Simulation summary

[DFT (PBEsol)] ScAgZnAl in F-43m, on the lattice of ScCuZnAl: room-temperature resistivity = 10.0 uOhm cm
[DFT (PBEsol)] triclinic GaInZnTeS3 in P1, no. 1: maximum zone-centre phonon frequency ω_max of the modelled cell = 326.8 cm^-1, mixing energy relative to ZnInGaTe4 and ZnInGaS4 in the I-4 structure = 20.46 meV/atom, hole conductivity effective mass (directional harmonic mean) = 0.280 m_0
[hybrid DFT (HSE06)] tetragonal GaAgZr2 in P4/mmm, no. 123: K_0 = 110 GPa
[hybrid DFT (HSE06)] Sr2TiRuO6 in I4/m, at 20 GPa: density of states N(E) averaged over approximately E_F ± 0.2 eV = 0.157 states/eV per atom, spin polarisation in the vicinity of the Fermi level = -100 %, highest spin magnetic moment among all atomic sites = 1.253 μB
[M06-SX] orthorhombic Cs2H2FCl3 in Fmm2, no. 42, -1.2% uniaxial deformation along [100]: calculated band-gap energy = 6.20 eV
[hybrid DFT (HSE06)] tetragonal MoTiY2O8 in I-4, no. 82: ΔH_f = -3.09 eV per atom
[GAM] cubic InNiRuSc in F-43m, no. 216: average volume per atom = 16.5 Å3/atom
[DFT (r2SCAN)] tetragonal BiMgRb in P4/nmm, no. 129: electron effective mass m* = 0.10 m_0
[r²SCAN+D3(BJ)-ATM] trigonal Ba4B2O6BrCl in P3m1, no. 156: ΔH_f = -3.06 eV per atom
[HSE12s] tetragonal SnNiPd2 in P4/mmm, no. 123: density of states N(E) averaged over approximately E_F ± 0.2 eV = 0.260 states/eV per atom, Fermi velocity averaged over the Fermi surface = 3.509 10⁵ m/s
[HSE12] tetragonal ordered Zr2Ge0.5Si0.5 in I422, no. 97: calculated band-gap energy = 0.00 eV
[DFT-LDA] tetragonal MgLiKTe2 in I-4m2, no. 119: hole conductivity effective mass (directional harmonic mean) = 0.661 m_0
[DFT (PBEsol)] gamma-CuBr, under 0.5 GPa pressure (remark: without LO-TO splitting): highest optical phonon frequency at Γ = 149 cm^-1 [observed: CuBr (F-43m) at ambient pressure: highest zone-centre phonon = 135 cm⁻¹ (77 K, inelastic neutron scattering)]
[DFT (r2SCAN)] tetragonal SnZn2Se4 in I-4, no. 82: average volume per atom = 25.6 Å3/atom
[SevenNet-0 (machine-learned potential)] Si6CSn2Ge3 in C2: average volume per atom = 20.9 Å3/atom
[TASK] rhombohedral PbSrF6 in R-3m, no. 166 (remark: doubtful): hole conductivity effective mass (directional harmonic mean) = 2.936 m_0
[HISS] RhSn2 in Fm-3m: K_0 = 125 GPa
[DFT (r2SCAN)] monoclinic InRb2CsCl4 in P2/m, no. 10: mean clamped-ion dielectric constant = 2.704, n_avg (long-wavelength limit, mean over directions) = 1.644
[hybrid DFT (HSE06)] tetragonal Cd4BeS5 in I-4m2, no. 119: calculated band-gap energy = 2.41 eV
[PET-MAD-S 1.6 (machine-learned potential)] Cs2Na2TiTe4 in C222: ΔH_f = -1.17 eV per atom
[RPA@r²SCAN] hexagonal TiN in P6_3/mmc, no. 194, starting prototype: wurtzite: ΔH_f = -1.58 eV per atom [observed: TiN (cubic, Fm-3m): formation enthalpy = -338 kJ/mol, or -1.75 eV/atom (298 K)]
[PET-OMAD-S (machine-learned potential)] Al4As3Sb in Pmm2, +0.5% biaxial strain in the (001) plane: average volume per atom = 24.4 Å3/atom
[PBEsol0] tetragonal CdCu2Cl4 in P-42m, no. 111, in the unit cell of Cu2ZnCl4: calculated band-gap energy = 3.23 eV
[MS1] tetragonal Bi3GaMn2 in P-4m2, no. 115: density of states N(E) averaged over approximately E_F ± 0.2 eV = 0.563 states/eV per atom, spin polarisation in the vicinity of the Fermi level = -35.45 %, highest spin magnetic moment among all atomic sites = 3.985 μB